{"formula": "TaTiW2", "sg": "Fm-3m", "xc": "DFT-PBEsol", "V/N [Å^3/atom]": 16}
{"formula": "CuSnBi", "sg": "F4̄3m", "case": "at 3 GPa", "xc": "PBEsol+D3(BJ)", "V/N [Å^3/atom]": 22}
{"formula": "NaZrRhSn", "sg": "F4̄3m", "xc": "HISS", "V/N [Å^3/atom]": 18}
{"formula": "Li₂MgHfSe₄", "sg": "P2/m", "xc": "DFT-HSE06", "V/N [Å^3/atom]": 20}
{"formula": "LaYPtPd", "sg": "Amm2", "xc": "DFT-r2SCAN", "V/N [Å^3/atom]": 24}
{"formula": "Rb₄AlGa₃Si₂Ge₂", "sg": "Imm2", "case": "+2.4% uniaxial strain along [001]", "xc": "DFT-PBEsol", "V/N [Å^3/atom]": 30}
{"formula": "dinickel germanide", "sg": "P6₃/mmc", "case": "+0.5% biaxial strain in the (11-20) plane", "xc": "DFT-r2SCAN", "V/N [Å^3/atom]": 12}
{"formula": "LuSeF", "sg": "P6̄m2", "xc": "DFT-PBEsol", "V/N [Å^3/atom]": 17}
{"formula": "YVO4", "sg": "I41/amd", "expt.": "volume 13.28 Å³/atom (diffraction)", "xc": "PET-OMAD-S (machine-learned potential)", "V/N [Å^3/atom]": 13}
{"formula": "HfRhNiZn", "sg": "I4̄m2", "xc": "DFT (LDA)", "V/N [Å^3/atom]": 14}
{"formula": "LaYMo2N6", "sg": "Pm", "case": "-2.4% uniaxial strain along [001]", "xc": "DFT-PBEsol", "V/N [Å^3/atom]": 16}
{"formula": "Ag2GaBO4", "sg": "I-4", "case": "+1.5% biaxial strain in the (001) plane", "xc": "DFT-HSE06", "V/N [Å^3/atom]": 11}
{"formula": "TaPd₂", "sg": "Cmcm", "case": "+1.6% biaxial strain in the (001) plane", "expt.": "unstrained TaPd2 (Immm): volume 15.36 Å³/atom (diffraction)", "xc": "DFT-r2SCAN", "V/N [Å^3/atom]": 16}
{"formula": "SrHfF₆", "sg": "R3̄m", "expt.": "SrHfF6 (P21/c): volume 15.94 Å³/atom (293 K, diffraction)", "xc": "r²SCAN+D3(BJ)-ATM", "V/N [Å^3/atom]": 14}
{"formula": "ZrAgGa", "sg": "I4mm", "xc": "DFT-HSE06", "V/N [Å^3/atom]": 18}
{"formula": "molybdenum phosphide", "sg": "P6̄m2", "case": "+0.8% uniaxial strain along [1-100]", "expt.": "unstrained MoP (P-6m2): volume 14.35 Å³/atom (diffraction)", "xc": "DFT (LDA)", "V/N [Å^3/atom]": 14}